Calculations on Pt3Ga7 (Im-3m, #229) with r2SCAN yield a density ρ of 10.47 g/cm³, an energy relative to the most stable decomposition products of 9 meV/atom, an E_coh per atom of 4.25 eV/atom and a DOS(EF) of 0.23 per eV per atom. Calculations on TlCrTeO6 (P-31c) with r2SCAN+U yield a calculated band gap Eg of 0.66 eV. Calculations on Y2CuAl3 (Cm, #8) with r2SCAN yield a density ρ of 4.40 g/cm³, an energy relative to the most stable decomposition products of 32 meV/atom, an E_coh per atom of 4.32 eV/atom and a DOS(EF) of 0.48 per eV per atom. With r2SCAN, we obtain for MgS2O7 (P-1) a highest principal lattice thermal conductivity (LTC) at room temperature from an r2SCAN phonon BTE calculation of 2.42 W/m-K. With r2SCAN+rVV10, we obtain for BiTeS3(010) surface (P21/m, #11) (remark: perhaps lowered by a distortion) a surface energy σ of 0.10 J m-2. Calculations on PaSc (P4/mmm) with r2SCAN+rVV10 yield an average volume per atom of 24.2 A^3/atom. With r2SCAN, we obtain for cubic RbClO4 a formation energy from the elements of -0.69 eV/atom. Experiment gives RbClO4 (Pnma) a formation enthalpy of -0.7552 eV/atom (298.15 K, evaluated thermochemical table). With r2SCAN+rVV10, Reuss's bound at 300 K, we obtain for Zn3BeS4 (R3m) a Reuss bulk modulus at room temperature from dispersion-corrected r2SCAN of 81.8 GPa. Calculations on ZnInAsSe (R3m, #160) with HSE06 yield a largest principal value of the lattice thermal conductivity tensor at room temperature (HSE06, phonon BTE) of 9.79 W/m-K. Calculations on the (110) surface of VMn2B4 (Immm) with r2SCAN yield an electron work function of 4.72 eV. With r2SCAN, we obtain for CaAlTaO5 (C2/c) a net magnetic moment μ of 0.00 μB per atom. With r2SCAN+rVV10, we obtain for Th2Cu2Sn (P4/mbm, #127) a second-largest principal plasma energy ħω_p as a fraction of the largest of 1, a flat-surface absorptance averaged over the solar spectrum of 37 %, a visible light transmittance of a film 200 nm thick of 0.00 %, a plasmonic quality factor −ε1/ε2 at 555 nm of 0.42, a reflectivity at 555 nm of 62 % and a polarization contrast in reflectance at 555 nm of 6 points. With r2SCAN+rVV10, we obtain for Nd3UO6Cl3 (P63/m, #176) (remark: 4f levels left out) a calculated band gap Eg of 1.68 eV. With perturbation theory (r2SCAN), we obtain for Sr2La2O5 (Cmce, #64) a high-frequency dielectric constant ε∞ used in the AMSET calculation of 4.2. Calculations on hexagonal La2O2S (P-3m1, #164) with r2SCAN yield a formation energy from the elements of -3.46 eV/atom. As measured, La2O2S (P-3m1) has a formation enthalpy of -1724 kJ/mol, or -3.573 eV/atom (powder, average of compiled experimental values). With r2SCAN, for the best-conducting or the mean polarisation, we obtain for Nd2CoAl4Ge2 (I4/mmm, #139) (remark: above a zero of ε1 at 0.80 eV that is too damped to count) a lowest plasmon resonance energy (max-conductivity or avg. polarization) of 15.24 eV. Calculations on CdBeS2 (Pna21) (gap: HSE06, wavelength: 589, thickness: 500) with r2SCAN with independent particles and HSE06's gap, at 589 nm yield a refractive index n at 589 nm (below the direct band gap) of 2.38 and a double refraction at 589 nm (if that is longer than the direct-gap wavelength) of 0.059. With isotropic Eliashberg theory in r2SCAN, we obtain for Y2SbSe (Pmmn) an isotropic Migdal–Eliashberg critical temperature of 0.2 K. With r2SCAN, we obtain for L21 Cu2TiIn a net magnetic moment μ of 0.00 μB per atom. With Boltzmann equation in r2SCAN, we obtain for MgCd2Te3 (Imm2, #44) (temperature: 300) a r²SCAN-calculated mean κph at room temperature of 5 W/m-K, a lowest directional κL at room temperature (r2SCAN, phonon BTE) of 4.79 W/m-K, a κph anisotropy ratio (max/min, 300 K, r2SCAN-BTE) of 1.08, a mean relative phonon linewidth at room temperature (BTE, r2SCAN) of 1.57 % and a relative coherence contribution to the lattice thermal conductivity at room temperature (BTE, r2SCAN) of 1.57 %. With r2SCAN, we obtain for PdSO4 (C2/c, #15) an average volume per atom of 14.2 A^3/atom. Calculations on Na2Ni3O5 (P-1, #2) with r2SCAN+U yield an average volume per atom of 9.6 A^3/atom. With r2SCAN+rVV10, with independent particles, we obtain for Sc3Te2Se2 (C2/m) (gap: HSE06) a film thickness required to reach an optical density of 3 at 193 nm of 71 nm, a refractive index n of the film at 193 nm of 1.87 and a k (film, λ = 193 nm) of 1.50. With an optimally tuned hybrid with spin-orbit coupling, we obtain for Hf2ZrGeO8 (I-42m, #121) a calculated band gap Eg of 6.65 eV.